Simulation summary

Formula, Symmetry, Case, Theory, Remark, Result, experimental value
triclinic Zn₅HgSe₆, No. 1, -, HSE06 hybrid DFT, -, computed smallest direct gap 1.462 eV; median energy of optical transitions 5.065 eV, -
ZrSiTe, -, "sheet, +3% uniaxial strain along a shortest lattice vector", CHGNet 0.3.0 (machine-learned potential), -, softest optical mode frequency at q = 0 (negative if unstable) -66.91 cm^-1, -
Hf6CN5, C2/m, -0.8% uniaxial strain along [010], DFT (PBEsol), -, volume per atom 11 A^3/atom, -
tetragonal FeGeAl, No. 107, -, r2SCAN meta-GGA, -, bulk modulus 153 GPa, -
double perovskite Ca₃WO₆, -, uniaxial strain ∥ [100]: -1.2%, DFT-LDA, -, computed Eg 3.1 eV, "unstrained Ca3WO6 (P21/c): band gap 3.6 eV (powder, diffuse reflectance)"
tetragonal MnCoCu₂Te₄, No. 111, -, PET-OMat-S (machine-learned potential), -, Debye temperature from elastic constants 166.0 K, -
rhombohedral Au₃NbSe₃Te, No. 160, -, r2SCAN meta-GGA, -, computed smallest direct gap 1.370 eV, -
BaSbH, P1, -1.5% biaxial strain in the (010) plane, DFT (PBEsol), doubtful: the gap is so narrow that the bands may be inverted, conduction-band effective mass 0.17 m_e, -
Ti3MoCu4, R-3m, -, r2SCAN meta-GGA, -, density of electronic states g(E) within roughly 0.2 eV on either side of the Fermi level 0.944 states/eV per atom, -
tetragonal Mg₅CrNi₂O₈, No. 123, -, r2SCAN meta-GGA, -, Debye temperature from elastic constants 740.0 K, -
monoclinic LaTaO₄, -, -, HSE06 hybrid DFT, doubtful: it includes the strain energy of another functional's geometry, energy difference ΔE with respect to the Pbca phase -19.32 meV per atom, -
rhombohedral As₂O₃, No. 160, uniaxial strain ∥ [1-100]: -3%, r2SCAN+D3(BJ), -, computed smallest direct gap 3.845 eV, "unstrained As2O3 (monoclinic, P21/c): band gap 4.0 eV"
ScBr2I, C2/m, +1.2% biaxial strain in the (001) plane, HSE06+D3, doubtful, conduction-band effective mass 1.36 m_e, -
Cd4GeSiO8, P2/m, -, evGW0@r2SCAN, -, computed Eg 2.3 eV, -
tetragonal Nb₂CoIrPd₈, No. 115, -, DFT (PBEsol), -, max. atomic spin moment ms 1.882 μB, -
monoclinic WRe₃P₆Sb₂, No. 8, -, SevenNet-l3i5 (machine-learned potential), doubtful: it relaxed to a cell whose proportions differ from the given one's by over 8%, bulk modulus 146 GPa, -
tetragonal Rb₂NaNbO₄, No. 121, -, vdW-DF2, -, enthalpy of formation -2.5 eV atom⁻¹, -
tetragonal Cs₂CrF₅, No. 123, -, HSE06 hybrid DFT, -, computed Eg 5.0 eV, -
Hf5Co4Ge, P4/mmm, -, DFT (PBEsol), -, density ρ 12.74 g/cc; mean nearest-neighbor separation 2.699 angstrom; unit-cell parameter a 3.072 angstrom; lattice parameter c 16.59 angstrom; mean Co-site bond distance (CN = 8) 2.689 angstrom, -
tetragonal MnFeHfGa₂, No. 119, at the lattice parameters of MnFeHfSi₂, PBEsol+DMFT, -, computed Eg 0.0 eV, -
USeAs, P4/nmm, -, WC, -, net magnetic moment μ 0.8 μB/atom, "saturation moment per atom 0.43 μB (4.2 K, spontaneous moment from easy-axis magnetisation)"
Ag7Pt2, I4/mmm, -, PET-OMat-S (machine-learned potential), -, isotropic shear modulus μ (Hill approximation) 32.03 GPa; Hill-averaged Young's modulus 87.78 GPa; elastic stiffness constant C11 172.8 GPa; elastic stiffness constant C12 68.92 GPa; elastic stiffness constant C13 101.0 GPa; elastic stiffness constant C33 128.8 GPa, -
K6Na6BiAs3, Cm, -, r2SCAN0, -, computed Eg 1.3 eV, -
tetragonal Pt₅SnSb, No. 123, under 3 GPa pressure, r2SCAN meta-GGA, -, density of electronic states g(E) within roughly 0.2 eV on either side of the Fermi level 0.396 states/eV per atom, -